| Formula | Symmetry | Theory | Volume per atom [Å^3/atom] | experiment |
|---|---|---|---|---|
| cubic ZrMnF6 | - | r2SCAN+U | 18 | - |
| NaH2BCO5 | P-1 | r2SCAN+rVV10 | 10 | - |
| GdGaAl | P63/mmc | r2SCAN meta-GGA | 22 | - |
| AgCuS | P63/mmc | r2SCAN meta-GGA | 17 | AgCuS (Pmc21): volume 17.63 Å³/atom (120 K, diffraction) |
| AgCuF5 | P-1 | r2SCAN meta-GGA | 13 | - |
| Rh4EuSrP4 | P4/mmm | r2SCAN meta-GGA | 17 | - |
| 1T-FeCl2 | P-3m1 | r2SCAN+rVV10 | 21 | FeCl2 (R-3m): volume 21.91 Å³/atom (diffraction) |
| Al3Ir2RhZr3 | P-62m | r2SCAN meta-GGA | 17 | - |
| AcSn2Br7 | Cc | r2SCAN+rVV10 | 32 | - |
| SnMn2Cl6 | Pnnm | r2SCAN+U | 25 | - |
| AlGaLi2S4 | I-4 | DFT (PBE) | 20 | - |
| MnTl2F6 | P-3m1 | DFT (PBE) | 17 | - |